Computed values

Compound & Space group & Case & Method & Remark & Result & lab value \\
\hline
VMoN & P4/nmm & - & DFT-r2SCAN & - & mean density of states in a window of roughly ±0.2 eV centred on E_F 0.567 states/eV per atom; direction-averaged ω_p 3.705 eV; in-plane Drude plasma frequency 4.056 eV; intraband plasma energy for polarisation parallel to the c axis 2.880 eV; directionally averaged resistivity–mean free path product 12.13 10⁻¹⁶ Ω m²; product of resistivity and electron mean free path in the ab plane 10.65 10⁻¹⁶ Ω m² & - \\
Mo2Se5Ta2Te3 & P3m1 & - & r²SCAN+rVV10 & - & volume per atom 23 A^3/atom & - \\
vanadium(IV) sulfide & R-3m & -1.6% (0001) biaxial strain & rVV10 & - & mean density of states in a window of roughly ±0.2 eV centred on E_F 0.749 states/eV per atom; Fermi velocity averaged over the Fermi surface 3.010 10⁵ m/s; energy relative to the unstrained structure 9.229 meV per atom; average in-plane normal stress (+ tensile, − compressive) -3.059 GPa & - \\
Au3GeLa4 & Pmm2 & - & DFT-HSE06 & - & ΔH_f -0.8 eV/atom & - \\
VCo3 & Pm-3m & - & DFT-r2SCAN & - & volume per atom 10 A^3/atom & VCo3 (P6/mmm): volume 11.21 Å³/atom (diffraction) \\
ordered Sn0.25Si0.75 & Imm2 & - & DFT-HSE06 & - & softest optical mode frequency at q = 0 (negative if unstable) 51.48 cm^-1 & - \\
wurtzite gallium monoarsenide & - & +3% (11-20) biaxial strain & DFT-HSE06 & - & volume per atom 24 A^3/atom & unstrained GaAs (F-43m): volume 22.59 Å³/atom (diffraction) \\
AlPd & R-3m & - & TM & - & mean density of states in a window of roughly ±0.4 eV centred on E_F 0.327 states/eV per atom & - \\
MgIn2Se4 & P-42m & - & DFT-r2SCAN & - & volume per atom 29 A^3/atom & - \\
chalcopyrite CuInSe2 & I-42d & at 1 GPa & DFT-r2SCAN & - & volumetric strain -1.537 % & - \\
AgAuN4Te2 & P-1 & +1.5% axial strain in the [010] direction & r²SCAN+D3(BJ)-ATM+SOC & - & volume per atom 27 A^3/atom & - \\
Mo4Nb3 & R-3m & - & DFT-r2SCAN & - & phonon-induced electrical resistivity parallel to the basal plane at 300 K 4.761 μΩ-cm; phonon-induced electrical resistivity in the c direction at 300 K 5.803 μΩ-cm; electron-phonon coupling constant λ 0.235; electron MFP at 300 K 18.39 nm & - \\
Ga2SSi & I-42d & [100] axis strained by +2%, remaining dimensions unchanged & r²SCAN+D4 & without LO-TO splitting & ω_max(Γ) 408 cm^-1 & - \\
CaGa3LiRu & R3m & -0.75% (0001) biaxial strain & DFT-PBEsol & - & mean density of states in a window of roughly ±0.2 eV centred on E_F 0.608 states/eV per atom; energy relative to the unstrained structure 0.879 meV per atom; average in-plane normal stress (+ tensile, − compressive) -1.128 GPa & - \\
Cr2Ni3Pt3 & Fmmm & - & AM05 & doubtful: it includes the strain energy of another functional's geometry & ΔH_f -0.1 eV/atom & - \\
Ag2Br6GeSn & R3 & - & DFT-HSE06 & without LO-TO splitting & ω_max(Γ) 213 cm^-1 & - \\
Ag2S2SnTe2Zn & Fmm2 & - & DFT-PBEsol & - & ΔH_f -0.2 eV/atom & - \\
AgAuInPd & I-4m2 & - & AM05 & - & mean density of states in a window of roughly ±0.2 eV centred on E_F 0.380 states/eV per atom; Fermi velocity averaged over the Fermi surface 9.059 10⁵ m/s & - \\
HfScZn2 & Fm-3m & - & vdW-DF3-opt1 & - & ΔH_f -0.3 eV/atom & - \\
GdOSi & C2/m & +2% axial strain in the [11-20] direction & DFT-HSE06 & - & maximum site-projected spin moment 6.935 μB; energy relative to the unstrained structure 3.685 meV per atom; longitudinal stress in uniaxial tension (+) or compression (−) 3.304 GPa & - \\
AgLaO2 & P63/mmc & - & DFT-PBEsol & - & softest optical mode frequency at q = 0 (negative if unstable) 25.70 cm^-1 & - \\
Tl2HSBr & P21/m & +1% uniaxial strain along [100] & RS-DDH & - & calculated band gap 2.7 eV & - \\
BaPdZn2 & R3m & - & DFT-r2SCAN & - & crystallographic density D_x 6.392 g/cm^3; mean nearest-neighbour distance 2.744 Å; cell parameter a 4.456 Å; c 16.97 Å; Pd-site bond length averaged over the 6 nearest neighbours 2.625 Å & - \\
iron platinum & Amm2 & - & DFT-r2SCAN & - & softest optical mode frequency at q = 0 (negative if unstable) 91.48 cm^-1 & - \\